Computed values

formula & space group & system & functional & remark & result & lab value \\
\hline
tetragonal SiS2 & I-42d, no. 122 & +0.8% biaxial strain in the (001) plane & revPBE+D3(BJ) & doubtful: it relaxed to a cell whose proportions differ from the given one's by over 8%; without LO-TO splitting & maximum zone-center phonon frequency (no LO-TO splitting) 554 cm⁻¹ & unstrained SiS2 (bulk chain structure of edge-sharing tetrahedra, Ibam): highest zone-centre phonon 630 cm⁻¹ (Raman) \\
BiAsSTe2 & R3m, no. 160 & - & PBE+D3(BJ) & - & formation enthalpy -0.18 eV atom⁻¹ & - \\
Ge2Ti2Te5 & P-3m1, no. 164 & +1% uniaxial strain along [11-20] & DFT-LDA & - & density of states within about 0.2 eV of the Fermi energy 0.736 states/eV per atom & - \\
PbSi2N4 & Pm & - & GFN1-xTB (tight binding) & - & electron band mass 1.01 m₀ & - \\
cesium copper arsenide (CsCu4As3) & P4/mmm, no. 123 & - & PET-OMat-S (machine-learned potential) & - & cell volume per atom 21.1 Å^3/atom & - \\
Sn2GeSiO8 & P1, no. 1 & - & GGA-PBEsol & - & electron band mass 0.24 m₀ & - \\
ordered Zr0.25Ti0.75N & Cmmm, no. 65 & - & PET-OMat-S (machine-learned potential) & - & cell volume per atom 10.3 Å^3/atom & - \\
L10 PdAu & P4/mmm, no. 123 & - & GGA-PBE & doubtful: the average over energy may be far from the value at the Fermi level itself, and can even change the other way & density of states within about 0.4 eV of the Fermi energy 0.718 states/eV per atom & - \\